Calculated properties

HISS gives K₂SrLa₃Ca₆ (No. 107) a volume of 49 Å³/atom. r²SCAN+rVV10 gives ScIrCo4 (F-43m) a net moment of 1.2 μB/atom. r2SCAN gives PbCd₃Se₂Te₂ (No. 8) (keeping the PbGe₃Se₂Te₂ lattice) (remark: without LO-TO splitting) a top optical phonon of 159 cm-1. LDA predicts that SnSb₂Se₂Te₂ (No. 160) has a volume of 29 Å³/atom. PET-OMat-S (machine-learned potential) gives ZrGaAl₂ (No. 139) a lowest optical phonon at the zone centre (negative if imaginary) of 90.25 cm⁻¹. r2SCAN gives Rb₂GaF₅ (No. 123) a volume of 19 Å³/atom. PBEsol gives anti-ReO3 cuprous nitride (+3% strain applied along the [111] axis) a lowest optical phonon at the zone centre (negative if imaginary) of 77.21 cm⁻¹. PET-OMat-S (machine-learned potential) predicts that Cs₂Zn₂AsSb (No. 187) has a volume of 35 Å³/atom. vdW-DF2 gives VS2 (R-3m) a net moment of 0.3 μB/atom. PBEsol gives Sc₂YAl₂N₅ (No. 166) (remark: doubtful: the k-mesh, or the interpolation on it, may be too coarse) a mean lattice thermal conductivity at 300 K of 9.537 W/(m K), a lattice thermal conductivity along the c axis at 300 K of 7.237 W/(m K) and a mean lattice thermal conductivity at 300 K with a single isotope of each element of 9.539 W/(m K). LDA predicts that In₄Se₂S (No. 166) (at 1.5 GPa) has a volume of 23 Å³/atom. Measurements on CeCuSi (P63/mmc) find a = 4.219, c = 7.955 Å (diffraction). PBEsol predicts that CeCuSi (P63/mmc) has a lattice constant a of 4.095 Å, a lattice constant c of 7.869 Å, a density of 6.734 g/cm³ and a mean distance to the nearest neighbour of 2.602 Å. PBEsol gives KAg2PTe4 (I-42m) a lowest optical phonon at the zone centre (negative if imaginary) of -33.96 cm⁻¹. PBEsol predicts that NbVW (No. 164) has a bulk modulus of 229 GPa. BLYP predicts that Ta2Zr2Ru (I4/mmm) has an energy of formation of -0.1 eV/atom. HSE06 gives L10 iron platinum (uniaxial strain ∥ [100]: +3%, transverse dimensions constant) (remark: without LO-TO splitting) a top optical phonon of 219 cm-1. r2SCAN predicts that Sr₂ZrAlO₆ (No. 225) has a volume of 12 Å³/atom. r2SCAN gives Ti3MoAl2 (P-3m1) a volume of 16 Å³/atom. r2SCAN predicts that Ti₂AlC (No. 160) has a volume of 14 Å³/atom. r2SCAN predicts that AlIn₂GaO₆ (No. 187) (keeping the ScIn₂GaO₆ lattice) (remark: without LO-TO splitting) has a top optical phonon of 656 cm-1. r2SCAN gives GaAlB₂N₄ (No. 160) (+1% biaxial strain parallel to (0001)) (remark: without LO-TO splitting) a top optical phonon of 1158 cm-1. HSE06 predicts that Mg₂Sc₂Cu (No. 139) (uniaxial strain ∥ [100]: -1.5%, transverse dimensions constant) has a theoretical band gap of 0.0 eV. HSE06 predicts that CaZnGa₂ (No. 63) (remark: doubtful: it includes the strain energy of another functional's geometry) has an energy of formation of -0.4 eV/atom. r²SCAN+SOC gives WPt₂ (No. 71) (-0.75% strain applied along the [100] axis) a volume of 15 Å³/atom.